When SnSiO4 (Pc) (-2% biaxial strain in the (001) plane) is calculated with HSE06@PBE, the calculated band gap is 4.55 eV. We ran LDA (VWN) on ReMoS2Se2 (P-6m2) (under uniaxial strain of +1.5% in the [11-20] direction) and found that its density of states within about 0.2 eV of the Fermi level is 0.422 states/eV per atom. When HfZrO4 (Pmmn) (-1% biaxial strain in the (001) plane) is calculated with DFT-PBEsol, the mean electron effective mass is 0.92 electron masses. When AlBNP (P-6m2) ((0001)-plane biaxial strain: -2.4%, cell clamped out of plane) is calculated with PBE+D3(BJ), the energy relative to the unstrained cell is 32.69 meV/atom and the mean in-plane stress, positive in tension is -16.40 GPa. When wurtzite InAs (P63mc) is calculated with DFT-PBEsol, the volume is 28.1 Å³ per atom. As measured, InAs (F-43m) has a volume of 27.79 Å³/atom (diffraction). When GaInNSb (R3m) (ε = -2.4% along [0001], all other strain components zero) is calculated with DFT (r2SCAN) (remark: doubtful), the mean Fermi velocity is 5.011 10⁵ m/s. When Mg3ZnO4 (magnesium zinc oxide) (Pm-3m) is calculated with DFT-PBEsol, the transverse speed of sound in a polycrystal is 5.008 km/s and the elastic Debye temperature is 781.0 K. We ran DFT (LDA) on the Mn-Au-Al compound MnAuAl4 (I422) and found that its density of states within about 0.2 eV of the Fermi level is 0.466 states/eV per atom, its spin polarisation near the Fermi level is 10.75 % and its largest spin moment on one atom is 1.848 μB.